DFT results

At the r2SCAN+rVV10 level, BaAg2C4 (space group P6/mmm) shows a volumetric mass density of 4.94 g/cm^3, an energy above the lowest-energy combination of other phases of 645 meV atom⁻¹ and a cohesion energy of 5.13 eV per atom.
According to PBE, Na3AgO2 (space group Ibam) has a V/N of 15 A^3/atom. In the lab, Na3AgO2 (Ibam) shows a volume of 14.74 Å³/atom (diffraction).
At the rev-vdW-DF2 level, GeBrF<sub>3</sub> (space group Cmc2<sub>1</sub>) shows a net magnetization of 0.0 μB/atom.
At the r2SCAN level, NaGeReO<sub>6</sub> (space group P312) shows a V/N of 12 A^3/atom.
According to r2SCAN, LiMn<sub>6</sub>Ge<sub>4</sub>Si<sub>2</sub> (space group P6/mmm) has a volumetric mass density of 6.31 g/cm^3, an energy above the lowest-energy combination of other phases of 74 meV atom⁻¹, a cohesion energy of 3.71 eV per atom and a total density of states (TDOS) at E<sub>F</sub> of 0.30 per eV per atom.
At the r2SCAN level, Na<sub>3</sub>Mn<sub>2</sub>Co<sub>2</sub>P<sub>4</sub> (space group I4mm) shows a ΔH<sub>f</sub> of -0.6 eV per atom.
At the PBE level, ErTi<sub>2</sub>Ga<sub>4</sub> (space group I4/mmm) shows a V/N of 18 A^3/atom. As measured, ErTi2Ga4 (I4/mmm) has a volume of 17.57 Å³/atom (diffraction).
According to r2SCAN+rVV10, CsGdSe2 (space group R-3m) has a ΔH<sub>f</sub> of -2.0 eV per atom.
According to r2SCAN+U, alpha-BFO has a calculated E<sub>g</sub> (direct) of 2.70 eV.
According to r2SCAN+U, monoclinic K₂AgMnBr₆ (space group P2₁/c) has a site magnetic moment (max.) of 4.32 μB, a magnetisation μ<sub>0M</sub> of 0.16 T, an abs(P(E<sub>F</sub>)) of 100 % and an energy of the lowest non-ferromagnetic order relative to the ferromagnetic state of 62.9 meV per magnetic atom.
At the r2SCAN+D4 level, mercury oxide (space group Ibca) shows a ΔH<sub>f</sub> of -0.4 eV per atom. Experimentally, HgO (red, orthorhombic, Pnma) has a formation enthalpy of -91 kJ/mol.
At the HSE06 level, RbCuO (space group I4/mmm) shows a calculated E<sub>g</sub> (direct) of 2.78 eV.